Computed values

r2SCAN meta-GGA run on P-AlTi3C finished: bulk modulus = 162 GPa [experimental value: bulk modulus = 140.4 GPa (powder)]